Calculations on the yttrium silver boride YAg$_3$B in Pm$\bar{3}$m with SCAN yield a cell volume per atom of 17.5 Å³ per atom. Calculations on the tantalum vanadium oxide TaVO$_5$ in P2$_1$/m (at 4.5 GPa) with PET-OMat-S (machine-learned potential) yield a cell volume per atom of 12.9 Å³ per atom. Experimentally, TaVO5 (Pnma) at ambient pressure has a volume of 16.19 Å³/atom (diffraction).